Calculations on Y4As3 (R-3m) (external pressure of 4 GPa) with DFT-PBEsol yield an atomic volume of 24.3 Å^3/atom.
With PET-MAD-S 1.6 (machine-learned potential), we obtain for Ir3Pd5 (Cmmm) an atomic volume of 14.6 Å^3/atom.
With DFT-r2SCAN, we obtain for In2Al4N5As (P3m1) an atomic volume of 13.7 Å^3/atom.
Calculations on TiPtAl2 (P4/mmm) with DFT-r2SCAN yield an atomic volume of 15.2 Å^3/atom.
Calculations on Zr8OsRu (P-1) (uniaxially strained by -1.6% along [001]) with DFT-r2SCAN yield an atomic volume of 20.6 Å^3/atom.
With DFT-r2SCAN, we obtain for Cu2HgGeSe3Te (Ama2) an atomic volume of 24.6 Å^3/atom.
Calculations on Mg7Sn (P-6m2) with MACE-MPA-0 (machine-learned potential) yield an atomic volume of 23.0 Å^3/atom.
With DFT-r2SCAN, we obtain for YGaN2 (C2/m) an atomic volume of 12.5 Å^3/atom.
With DFT-PBEsol, we obtain for CuPN2 (I-42d) (uniaxially strained by -2.4% along [001]) an atomic volume of 9.4 Å^3/atom.
With PET-OMat-S (machine-learned potential), we obtain for Bi2O2Se (I4/mmm) (uniaxially strained by -2.4% along [100]) an atomic volume of 18.9 Å^3/atom. Measurements on unstrained Bi2O2Se (I4/mmm) find a volume of 18.49 Å³/atom (diffraction).
With MACE-MPA-0 (machine-learned potential), we obtain for TaVCo6 (Pmm2) an atomic volume of 11.7 Å^3/atom.
Calculations on HfZrB (C2/m) with PET-OMAD-S (machine-learned potential) yield an atomic volume of 16.3 Å^3/atom.
With r2SCAN+D4+SOC, we obtain for C6H6N2O2Te (P-1) (external pressure of 1.5 GPa) an atomic volume of 10.4 Å^3/atom.
Calculations on Zr3Si2GeN8 (Cm) (external pressure of 10 GPa) with DFT-r2SCAN yield an atomic volume of 10.6 Å^3/atom.
With DFT-HSE06, we obtain for MgH12TeO9 (R3) an atomic volume of 9.1 Å^3/atom.
With DFT-PBEsol, we obtain for WTa2Si2C5 (R3m) an atomic volume of 12.2 Å^3/atom.
Calculations on ordered Mg0.5Cd0.5Se (Amm2) (-0.5% (100) biaxial strain) with PET-OMat-S (machine-learned potential) yield an atomic volume of 29.7 Å^3/atom.
With BLYP, we obtain for KCdCO3F (P-6m2) an atomic volume of 15.1 Å^3/atom. In the lab, KCdCO3F (P-6m2) shows a volume of 14.44 Å³/atom (293 K, diffraction).
With DFT-PBEsol, we obtain for ordered YNi4Si0.5Ge0.5 (Immm) an atomic volume of 13.3 Å^3/atom.
Calculations on AuAgNi2In (R3m) with DFT-PBEsol yield an atomic volume of 15.3 Å^3/atom.
Calculations on PdNiSn2 (P4mm) with SevenNet-l3i5 (machine-learned potential) yield an atomic volume of 18.5 Å^3/atom.
Calculations on ordered PbBeS1.5Se0.5 (R3m) with DFT-PBEsol yield an atomic volume of 23.4 Å^3/atom.
With PET-OMAD-S (machine-learned potential), we obtain for Sn3Hg3Se2Te4 (Cm) an atomic volume of 27.3 Å^3/atom.
Calculations on GeTiO3 (P4mm) (at 16 GPa) with SevenNet-l3i5 (machine-learned potential) yield an atomic volume of 11.0 Å^3/atom.
Calculations on MnCo (Pnma) with MACE-MPA-0 (machine-learned potential) yield an atomic volume of 10.6 Å^3/atom.
Calculations on Mo2WIn3O12 (C2/m) with SevenNet-l3i5 (machine-learned potential) yield an atomic volume of 12.7 Å^3/atom.
Calculations on KFe2S2 (I4/mmm) with r2SCAN+rVV10 yield an atomic volume of 16.6 Å^3/atom.
With DFT-r2SCAN, we obtain for Al2Ga2S5Se (C2) (-1.5% biaxial strain in the (001) plane) an atomic volume of 17.8 Å^3/atom.
Calculations on Zn4P6N12S (I-43m) (uniaxially strained by -3% along [111]) with PET-OMAD-S+D3(BJ) (machine-learned potential) yield an atomic volume of 11.5 Å^3/atom.
Calculations on Au2AgIn2Sn (R3m) (-1.2% biaxial strain in the (0001) plane) with DFT-r2SCAN yield an atomic volume of 22.9 Å^3/atom.
Calculations on 1T-VS2 (-1% (10-10) biaxial strain) with r2SCAN+D3(BJ) yield an atomic volume of 16.5 Å^3/atom.
With DFT-r2SCAN, we obtain for Ta2IrAl3 (P63/mmc) (external pressure of 8 GPa) an atomic volume of 14.7 Å^3/atom.